Formula & Symmetry & Case & Method & Remark & Result & measured \\
\hline
Pb2ZrTiO6 & P4mm & - & GGA-PBE & - & lattice constant a 5.663 Å; lattice constant c 4.462 Å & - \\
SnPbO$_{2}$ & P2$_{1}$/m, #11 & isolated sheet, 2-layer & HSE06@PBE & - & theoretical smallest direct gap 2.791 eV & - \\
LaNi2Si & R-3m & (11-20) surface, 4.0 Å film & GGA-PBEsol & - & work function 3.78 eV & - \\
ZrHfSc$_{2}$Y$_{2}$O$_{10}$ & Cm, #8 & - & HSE & doubtful: it includes the strain energy of another functional's geometry & energy of mixing from Y4HfZrO10 and Sc4HfZrO10 in the Amm2 structure 15.35 meV/atom & - \\
SnGe$_{2}$(11-20) surface & P3m1, #156 & H-passivated thin film, t = 4.3 Å & GGA-PBE & - & ionization potential 4.96 eV & - \\
HgZnCd$_{4}$Te$_{6}$ & Pm, #6 & - & r²SCAN & - & volume 34.1 Å³ per atom & - \\
rutile germanium dioxide(001) surface & P4$_{2}$/mnm, #136 & film thickness 5.8 Å & MACE-MPA-0 (machine-learned potential) & - & surface energy 0.89 J/m² & - \\
Ti$_{2}$CN(11-20) surface & R-3m, #166 & film thickness 9.1 Å & WC & - & theoretical band gap 0.00 eV & - \\
GST124 & R3m, #160 & isolated sheet, 1L & optB88-vdW & doubtful & electron affinity 4.46 eV & - \\
Cd$_{2}$STe & P3m1, #156 & - & GGA-PBE & - & lattice constant a 4.431 Å; lattice constant c 7.272 Å; density 5.162 g/cm³; mean distance to the nearest neighbour 2.645 Å; mean distance from Te to its 4 nearest neighbours 2.817 Å & - \\
SnZrS$_{4}$(110) surface & Imma, #74 & film thickness 10.2 Å & HSE06@PBE & - & theoretical band gap 2.04 eV & - \\
cristobalite-like germanium diselenide(110) surface & I-42d, #122 & film thickness 8.2 Å & HSE06@PBE & - & theoretical smallest direct gap 2.400 eV & bulk GeSe2 (P21/c): band gap = 2.5 eV (crystalline) \\
WZrC & P3m1, #156 & V$_{\mathrm{W}}^{×}$, 27-atom host supercell & LAK & - & density of states within about 0.4 eV of the Fermi level 0.409 states/eV per atom & - \\
W$_{5}$S$_{6}$Se$_{4}$ & Cm, #8 & isolated sheet, 2-layer & LDA & doubtful & electron affinity 4.17 eV & - \\
NbCuO$_{3}$ & R-3c, #167 & Mo$_{\mathrm{Nb}}$, 1/8 substitution & GGA-PBEsol & doubtful & net spin moment of the cell 0.321 μB; largest spin moment on one atom 0.153 μB & - \\
NbV$_{2}$Te$_{6}$ & C2/m, #12 & - & revPBE & doubtful: it includes the strain energy of another functional's geometry & formation energy -0.35 eV per atom & - \\
wurtzite aluminum nitride(11-20) surface & P6$_{3}$mc, #186 & film thickness 7.8 Å & AM05 & - & surface energy 2.52 J/m² & - \\
LiCl & Immm & neutral Cl vacancy, under -2% of biaxial strain in the (110) plane, 32-atom cell, Li-rich & WC & - & formation energy 0.89 eV & - \\
AlInSb$_{2}$ & P3m1, #156 & - & PET-MAD-S 1.6 (machine-learned potential) & - & volume 32.1 Å³ per atom & - \\
In$_4$GaAlN$_6$ & Cm & - & MACE-MPA-0 (machine-learned potential) & - & lowest optical phonon at the zone centre (negative if imaginary) 94.97 cm⁻¹ & - \\
anatase hafnium oxide(100) surface & I4$_{1}$/amd, #141 & film thickness 6.0 Å & GGA-PBEsol & - & ionization potential 6.48 eV & - \\
BaSnZr2O6 & Pmm2 & - & r²SCAN & - & lattice constant a 4.170 Å; lattice constant b 8.353 Å; lattice constant c 4.238 Å & - \\
NiPtSi$_{2}$(010) surface & Pmc2$_{1}$, #26 & film thickness 11.6 Å & GGA-PBEsol & - & mean distance to the nearest neighbour 2.312 Å; distance between the film's outermost nuclei 10.25 Å; shortest distance between two atoms 2.261 Å & - \\
claudetite (arsenic trioxide) & - & isolated sheet, 2-layer & LDA & - & electron affinity 2.44 eV & - \\
Li$_{4}$Cl$_{3}$Br & Cmmm, #65 & Te$_{\mathrm{Cl}}$ (site 2 of 2), 1/12 substitution & GGA-PBE & - & lattice constant a 7.384 Å; lattice constant b 10.63 Å; lattice constant c 3.816 Å; mean distance from the doped site to its 6 nearest neighbours 2.788 Å; change in volume per atom 4.089 % & - \\
rock-salt indium nitride(001) surface & Fm-3m, #225 & film thickness 13.9 Å & r²SCAN & - & electron affinity 4.27 eV & InN (P63mc): electron affinity = 5.8 eV (approximate value) \\
Al$_{2}$Mg & I4/mmm, #139 & V$_{\mathrm{Al}}^{×}$, 27-atom host supercell & RPBE & - & density of states within about 0.4 eV of the Fermi level 0.438 states/eV per atom & - \\
gamma-silicon nitride & - & - & HSE & - & theoretical widest gap near the Fermi level 4.766 eV; theoretical gap between filled and empty levels 4.766 eV & band gap = 4.8 eV (cubic spinel, powder, soft X-ray absorption and emission spectroscopy) \\
Ni$_{2}$Pt(110) surface & I4/mmm, #139 & film thickness 3.7 Å & GGA-PBEsol & - & surface energy 2.43 J/m² & - \\
fluorite CdF2 & Fm-3m & neutral Cd vacancy, 24-atom cell & PBE+D3 & - & net spin moment of the cell 2 μB; largest spin moment on one atom 0.116 μB & - \\
Cr$_{2}$Nb$_{2}$CN & P4mm, #99 & O$_{\mathrm{N}}$, 1/4 substitution & r²SCAN & - & density of states within about 0.4 eV of the Fermi level 0.416 states/eV per atom & - \\
PtRh(10-10) surface & R-3m, #166 & film thickness 3.9 Å & SevenNet-l3i5 (machine-learned potential) & - & surface energy 1.69 J/m² & - \\